Calculated properties

Crystal, Symmetry, Case, Method, Remark, Calculated electronic band gap [eV], experiment
Ge2SbGaTe5, P3m1, +3% biaxial strain in the (0001) plane, rev-vdW-DF2, -, 0.00, -
In₅GaP₆, #156, -1.5% uniaxial strain along [0001], SCAN, -, 0.80, -
3C-silicon carbide, -, +4.5% shear strain between [001] and [110], HSE06@PBE, -, 2.03, "unstrained SiC (β (cubic, 3C), F-43m): band gap = 2.3 eV"
NaInCl4, P3m1, -, HSEsol, -, 1.19, -
TiSnS₂Se₂, -, atomically thin sheet, PBEsol, -, 0.46, -
ordered Hf₀.₇₅Zr₀.₂₅O₂, #121, -3% uniaxial strain along [001], PBE, -, 4.11, -
ordered LiTa₀.₅Nb₀.₅O₃, #146, -, MS2, -, 3.69, -
Ga5P3As2, R3m, -0.75% biaxial strain in the (0001) plane, LDA, -, 0.64, "unstrained GaAs0.4P0.6 (alloy, F-43m): band gap = 2.1 eV (300 K)"
CdI2-type hafnium disulphide, -, -, LDA, -, 0.72, "band gap = 2.06 eV (20 K, transmittance and thermoreflectance)"
Bi3Te2Se, P3m1, -, HSE06, "doubtful: the step to a band edge, which was taken from another method's bands, may not hold here", 0.36, -
SrMgI4, R-3m, -, LDA, -, 1.56, -
Li2ClBr, P3m1, -, B3LYP, -, 6.80, -
ordered Rb₀.₅Li₀.₅TaO₃, #155, at 5 GPa, PBE0@PBE, -, 4.94, -
ZrSi4C5, I-4, -, HSE06@PBE, -, 2.58, -
ordered Mg₀.₂₅Zn₀.₇₅S, #156, -1.5% biaxial strain in the (0001) plane, HSE06, -, 3.61, "Mg0.25Zn0.75S (alloy, P63mc): band gap = 3.95 eV (film, 300 K, optical transmission)"
ordered CdTe₀.₅Se₀.₅, #115, -, PW91, -, 0.35, -
Ti₂N₂O, #36, +2% uniaxial strain along [100], HSE03, -, 3.01, -
Hf₂NbN₃, #139, -, LDA, -, 0.00, -
TiSSe, -, "sheet, +3% uniaxial strain in its plane, at right angles to a shortest lattice vector", RPBE, -, 0.00, -
SrFeCO₂, #123, spins alternating (100) planes, HSE06, -, 0.00, -
zinc-blende gallium(III) phosphide, -, -1% biaxial strain in the (110) plane, GW (G0W0 from PBE), -, 1.94, unstrained GaP (F-43m): band gap = 2.26 eV (300 K)
ordered Sn₀.₇₅Ge₀.₂₅O₂, #12, -, HSE06@PBE, -, 2.70, -
GeTiO₄, #164, -, PBEsol, -, 2.89, -
Ag8Cu7Al, P3m1, -1.5% uniaxial strain along [11-20], PBE, -, 0.00, -
ordered In₀.₃₇₅Ga₀.₆₂₅Se, -, "atomically thin sheet, +1% biaxial strain in its plane", HSE06@PBE, -, 2.54, -
Na2PO8I, P3, -, WC, -, 0.00, -
ordered W₀.₅Mo₀.₅Te₂, #187, -0.75% biaxial strain in the (0001) plane, optB88-vdW, -, 0.78, -
MnP-type nickel monosilicide, #62, at 5 GPa, TPSS, -, 0.00, "NiSi (Pnma) at ambient pressure: band gap = 0 eV (a metal, no gap)"
Hf₅ZrN₆, #10, -0.5% uniaxial strain along [010], LDA, -, 0.00, -
ordered In₀.₅Al₀.₅P₀.₅As₀.₅, #156, +1% biaxial strain in the (0001) plane, PBE0@PBE, -, 2.54, -
Pb₄Sb₂S₅Te₂, #166, -0.8% uniaxial strain along [1-100], r2SCAN, -, 0.47, -
Ba3ZrOsO7, I4mm, on the lattice of Sr3ZrOsO7, HSE06, -, 0.00, -